formula, symmetry, system, functional, average volume per atom [Å^3/atom], expt.
lithium hexafluoroplumbate (Li2PbF6), "P-31m, #162", -, optB86b-vdW, 12, -
TaPt8, I4/mmm, -, hybrid DFT (HSE06), 15, -
Al2Cu2Se5Zn, "Cm, #8", -, MACE-MPA-0 (machine-learned potential), 23, -
ordered CdSe0.8Te0.2, "R3m, #160", -, vdW-DF-cx, 30, -
AsBi2Ga4Sb, "I-4, #82", -, DFT-PBEsol, 28, -
potassium silicide (KSi), "P3m1, #156", -, r2SCAN+D3(BJ), 33, "KSi (P-43n): volume 31.40 Å³/atom (293 K, diffraction)"
CdMgS5Zn3, "R3m, #160", "ε_[1-100] = +1%, uniaxial", DFT (r2SCAN), 21, -
As4Ga7Sb3, "R3m, #160", P = 8 GPa, HISS, 23, -
beryllium selenide (BeSe), "P4/nmm, #129", "ε_[100] = -0.5%, uniaxial", HSE06+D3, 19, -
AlB2-type BaGa2, P6/mmm, -, DFT-PBEsol, 28, -
Cd2MgSSeTe, "Cm, #8", "biaxial ε_∥ = +2%, (001) plane", vdW-DF2, 32, -
CdI2-type hafnium diselenide, -, "ε_[1-100] = +1.6%, uniaxial", vdW-DF3-opt1, 25, -